Calculated properties

Formula, Space group, Case, lab value, Functional, Remark, Result
orthorhombic Ag₂RbCl₃, "Immm, No. 71", "(100) face, 8.5 Å film", -, HSEsol, -, E_vac − E_CBM 3.18 eV
orthorhombic In₅N₂PAs₂, "Imm2, No. 44", "(100) face, 7.8 Å film", -, DFT (PBEsol), -, ionization potential 5.10 eV
orthorhombic barium zincate, "Cmcm, No. 63", -, -, HISS, -, computed largest gap near EF 4.733 eV; computed ε(lowest unoccupied) − ε(highest occupied) 4.733 eV
Pb2HgS3, C2/m, "(001) surface, 12.0 Å film", -, DFT-LDA, -, E_vac − E_CBM 3.99 eV
Ge3BiGaTe6, Cm, "neutral Ge vacancy (site 2 of 3), 33-atom cell", -, DFT (r2SCAN), -, "near-Fermi-level density of states (DOS, window half-width ≈ 0.4 eV) 0.315 states/eV per atom"
cubic SnAgBa, "P2₁3, No. 198", -, -, SevenNet-0 (machine-learned potential), -, C11 27.48 GPa; C12 33.82 GPa; C44 7.72 GPa
monoclinic HgCsFCl₂, "P2₁/m, No. 11", "(010) face, 4.5 Å film", -, hybrid DFT (HSE06), "doubtful: the cells may differ in a second way, such as a distortion that only some of them made, so their differences needn't come from the stated change", E_vac − E_CBM 2.46 eV
orthorhombic cadmium telluride, "Pmmn, No. 59", "(100) face, 11.5 Å film", bulk CdTe (F-43m): band gap = 1.5 eV (bulk), hybrid DFT (HSE06), -, computed lowest direct band-gap energy E_dir 2.123 eV
Zr₄CSb₂As, -, "thin (112̄0)-oriented layer, about 7 Å thick, with Sn for the outermost Sb", -, DFT (r2SCAN), -, workfunction 3.86 eV
orthorhombic AlZr₃N, "Cmcm, No. 63", "point defect Hf(Zr) (14-fold site), 1 in 18", -, DFT (r2SCAN), -, substitution energy E_sub 0.09 eV
monoclinic Sn₃ZrS₇Se, "Pm, No. 6", -, -, MACE-MPA-0+D3(BJ) (machine-learned potential), -, bulk modulus B0 39 GPa
Ca2RhN2, I4/mmm, -, -, SCAN, -, computed band gap 0.00 eV
trigonal Ga₂Rh₃Mn, "P3̄m1, No. 164", -, -, HSEsol, -, computed band gap 0.00 eV
tetragonal Zn₂Rh₄MgGe, "P4/mmm, No. 123", -, -, DFT (r2SCAN), -, lattice parameter a 4.245 Å; cell parameter along the c axis 6.044 Å
monoclinic Cu₄Y₃Si₂, "C2/m, No. 12", "(001) face, 7.7 Å film", -, HISS, doubtful: it includes the strain energy of another functional's geometry, specific surface energy 1.20 J/m^2
orthorhombic In₂AlGa₂As₄Bi, "C222₁, No. 20", -, -, AK13, -, conduction-band effective mass 0.04 m₀
monoclinic RuLiO₃, "C2/m, No. 12", "point defect N(O) (site 2 of 2), 16.7% N", -, DFT (PBEsol), -, lattice parameter a 4.977 Å; cell parameter along the b axis 8.759 Å; cell parameter along the c axis 4.973 Å; atomic volume change ΔΩ/Ω0 3.394 %
rhombohedral Ni₃Co₂, "R3̄m, No. 166", -, -, DFT (r2SCAN), -, enthalpy of formation 0.00 eV/atom
monoclinic Co₂Mg₂Ge, "C2/m, No. 12", "point defect Si(Ge), 1 in 6", -, DFT (PBEsol), -, "near-Fermi-level density of states (DOS, window half-width ≈ 0.4 eV) 0.635 states/eV per atom"
KAs2, C2/m, "(110) surface, 13.7 Å film", -, HISS, -, E_vac − E_CBM 3.15 eV
rhombohedral ErRbO₂, "R3̄m, No. 166", "(112̄0) face, 6.9 Å film", -, DFT (PBEsol), -, E_vac − E_CBM 2.28 eV
monoclinic AlGa₃BAs₅, "Cm, No. 8", -, -, HSE06+SOC, -, computed largest gap near EF 1.374 eV; computed ε(lowest unoccupied) − ε(highest occupied) 1.374 eV
trigonal AgScTe₂, "P3̄m1, No. 164", -, -, hybrid DFT (HSE06), -, computed lowest direct band-gap energy E_dir 1.719 eV
perovskite SrIrO3, Pnma, "(100) surface, 5.6 Å film", "SrIrO3 (orthorhombic perovskite, Pnma): work function = 5.3 eV (film, XPS secondary electron cut-off)", DFT (PBEsol), -, workfunction 4.34 eV
Ge2Sb2SeTe4, Cm, "Cd substituting for Sb (next to 2 Se and 4 Te), 1 in 8", -, DFT-LDA, -, computed ε(lowest unoccupied) − ε(highest occupied) 0.000 eV
In₅NiY₃, -, "thin (101̄0)-oriented layer, about 13 Å thick (on the ordered crystal's own axes), with Cd for the outermost In", -, DFT-LDA, -, "near-Fermi-level density of states (DOS, window half-width ≈ 0.2 eV) 0.646 states/eV per atom"
hexagonal InCuSc, "P6̄2m, No. 189", -, -, DFT (PBEsol), -, lowest optical-branch frequency at the BZ center (negative for an imaginary mode) 90.40 1/cm
monoclinic HfSc₅N₆, "C2/m, No. 12", "(010) face, 4.7 Å film", -, HSE03, -, "near-Fermi-level density of states (DOS, window half-width ≈ 0.2 eV) 0.188 states/eV per atom"
trigonal W₂SSeTe₂, "P3m1, No. 156", "point defect P(S), 1 in 4", -, r2SCAN+D3(BJ), -, substitution energy E_sub 1.38 eV
tetragonal CrPO₅, "P4/n, No. 85", "2D form, 1 layer", -, PBEsol+U+SOC, -, net magnetization 0.14 μB/atom
Fe2Pt3Ni, P4/mmm, "(110) surface, 5.7 Å film", -, hybrid DFT (HSE06), "doubtful: the run may have ended in a false, metastable or unconverged electronic or spin state", net magnetization 1.51 μB/atom
cubic Cu₄AuGd, "F4̄3m, No. 216", "neutral point defect Cu(Au), 24-atom cell", -, DFT (r2SCAN), -, "near-Fermi-level density of states (DOS, window half-width ≈ 0.4 eV) 0.455 states/eV per atom; spin polarization near the Fermi level -7.25 %; net magnetic moment of the simulation cell (spin only) 29.2 μ_B; maximum site-projected spin moment 6.835 μ_B"